Computed values

With DFT (LDA), we obtain for rock-salt GaTe (Fm-3m, #225) a density of states within about 0.2 eV of the Fermi level of 0.376 states/eV per atom and a mean Fermi velocity of 12.03 10⁵ m/s.
With r2SCAN-L, we obtain for PaAsTe (P4/nmm, #129) (remark: doubtful: it includes the strain energy of another functional's geometry) a formation energy of -1.0 eV/atom.
Calculations on CaPb2Te3 (Immm, #71) with PET-MAD-S 1.6 (machine-learned potential) yield a volume of 34 Å³/atom.
With HISS, we obtain for Nb8Ag (I4/mmm, #139) a density of states within about 0.2 eV of the Fermi level of 0.768 states/eV per atom.
Calculations on Sn6H18F2N2Pd (C2/m, #12) (at 3 gigapascals) with DFT (LDA) yield a computed band gap of 1.5 eV.
Calculations on MgYRh2Sn2 (P-3m1, #164) with MACE-MPA-0 (machine-learned potential) yield a lowest optical phonon at the zone centre (negative if imaginary) of 78.58 cm⁻¹.
With DFT (LDA), we obtain for Al5SiS4 (I4/m, #87) (at 8 gigapascals) a computed band gap of 0.0 eV.
With DFT (PBEsol), we obtain for C8O4S2 (Pnnm, #58) (at the lattice parameters of C8O4Se2) a computed band gap of 1.4 eV.
With PET-OMAD-S (machine-learned potential), we obtain for VRh8 (I4/mmm, #139) an elastic constant C44 of 201.7 GPa, a Poisson's ratio (Hill average) of 0.248, a longitudinal speed of sound in a polycrystal of 6.390 km/s, a transverse speed of sound in a polycrystal of 3.700 km/s and an elastic Debye temperature of 515.4 K.
Calculations on a sheet of ScSb3Se4Te2 with LAK yield an electron effective mass of 0.23 m_e.
Calculations on HgMnCl6 (C2/m, #12) with PBEsol+DMFT yield a computed band gap of 1.0 eV.
Calculations on Au5Sn (C2/m, #12) with DFT (PBEsol) yield a volume of 18 Å³/atom. Measurements on Au5Sn (R32) find a volume of 17.88 Å³/atom (diffraction).